Computed values

crystal	space group	case	method	remark	result	measured
ordered Mg0.25Cd0.5Zn0.125Hg0.125Te	Imm2, #44	(001)-plane biaxial strain: -1%	GGA-PBE	-	unit-cell edge length a 9.157 Å; b 9.163 Å; c-axis length 13.23 Å; ρ_calc 5.339 g/cm^3; nearest-neighbor distance averaged over all atoms 2.785 Å; d_min(Te–first shell) 2.712 Å	-
CoNiAl2	P2/m, #10	-	PET-OMat-S (machine-learned potential)	-	formation energy from the elements -0.62 eV per atom	-
ordered LiTa0.5Nb0.5O3	R3, #146	-	DFT-LDA	-	formation energy from the elements -3.01 eV per atom	-
Li2Mn3B2	Pbam, #55	-	GGA-PBE	-	unit-cell edge length a 5.556 Å; b 8.984 Å; c-axis length 2.838 Å	-
MnSe	Fm-3m	-	GGA-PBE	not the ground state	magnetic moment 2.34 μ_B/atom	-
YFe5	P6/mmm, #191	-	GGA-PBEsol	-	ρ_calc 7.570 g/cm^3; nearest-neighbor distance averaged over all atoms 2.474 Å; unit-cell edge length a 4.900 Å; c-axis length 3.884 Å; mean distance between the Fe site and its first-shell neighbors 2.418 Å	a = 4.87, c = 4.06 Å (diffraction)
MnCo	Pm-3m, #221	(111)-plane biaxial strain: +3%	MEAM (force field)	-	mean atomic volume 11.8 Å³ per atom	-
ordered Mg0.25Zn0.75O	Pmm2, #25	(001)-plane biaxial strain: +1.5%	SCAN	doubtful	orientationally averaged effective hole mass (harmonic average) 0.736 m_0	-
pyrite-type IrO2	-	-	SevenNet-0 (machine-learned potential)	-	mean atomic volume 10.0 Å³ per atom	IrO2 (P42/mnm): volume = 10.68 Å³/atom (diffraction)
ordered CsTlBr1.5Cl1.5	Fmm2, #42	uniaxial strain ε = -1.6% along [010]	MACE-MPA-0 (machine-learned potential)	-	mean atomic volume 39.1 Å³ per atom	-
vysotskite (PdS)	-	-	r2SCAN meta-GGA	-	polycrystalline shear modulus in the Voigt-Reuss-Hill approximation 35.68 GPa; E_Hill 97.79 GPa; elastic tensor component C11 179.6 GPa; elastic tensor component C12 98.04 GPa; elastic tensor component C13 93.30 GPa	-
Ag2PbSnO4	P-3m1, #164	4 GPa	HSE03	-	theoretical E_gap 0.00 eV	-
InS	I4/mcm, #140	uniaxial strain ε = -1.5% along [110]	DFT-LDA	-	unit-cell edge length a 7.542 Å; c-axis length 6.493 Å; ρ_calc 5.285 g/cm^3; nearest-neighbor distance averaged over all atoms 2.657 Å; d_min(S–first shell) 2.474 Å; distance from S to its farthest first-shell neighbor 2.477 Å	unstrained InS (Pnnm): density = 5.18 g/cm³
PbCdS2	I4/mcm, #140	3 GPa	SevenNet-0 (machine-learned potential)	-	mean atomic volume 22.2 Å³ per atom	-
TiSnS2Se2	-	2D slab, keeping the HfSnS2Se2 lattice	DFT-LDA	-	electron work function 6.22 eV	-
LaYSc2O6	R3, #146	-	RPBE	-	mean atomic volume 15.2 Å³ per atom	-
ordered In0.5Ga0.25Al0.25N	Cm, #8	uniaxial strain ε = +2.25% along [100]	GGA-PBE	-	orientationally averaged effective hole mass (harmonic average) 0.261 m_0; strain-induced change in total energy 4.060 meV/atom; tension-positive uniaxial stress 4.377 GPa	-
TiNb2TaO8	Pm, #6	(010)-plane biaxial strain: +2.4%	SevenNet-0 (machine-learned potential)	-	mean atomic volume 12.2 Å³ per atom	-
Ge7Si	Pmm2	+3% biaxial strain in the (100) plane	GGA-PBE	-	mean atomic volume 24.7 Å³ per atom	-
WMoS4	Cm	-2.4% biaxial strain in the (100) plane	PET-OMAD-S+D3(BJ) (machine-learned potential)	-	strain-induced change in total energy 19.90 meV/atom; average in-plane stress (σxx + σyy)/2 (tensile > 0) -8.451 GPa	-
MnFePd	I4mm, #107	+1.2% [001]/[100] shear strain	GGA-PBE	doubtful: differences from other cells or methods may come from unequal k-meshes, smearings or other settings	largest on-site spin moment 2.557 μB	-
Zn2AsI	R3m	+2% biaxial strain in the (0001) plane, other dimensions held	WC	-	theoretical lowest direct bandgap 0.223 eV	-
CsW2S6	Fd-3m, #227	-	PET-MAD-S 1.6 (machine-learned potential)	-	polycrystalline shear modulus in the Voigt-Reuss-Hill approximation 43.15 GPa; E_Hill 108.9 GPa; elastic tensor component C11 126.3 GPa; elastic tensor component C12 51.47 GPa; elastic tensor component C44 47.46 GPa	-
ordered Hg0.5Zn0.5Se0.5Te0.5	P3m1, #156	-	mBJ	-	orientationally averaged effective hole mass (harmonic average) 0.209 m_0	-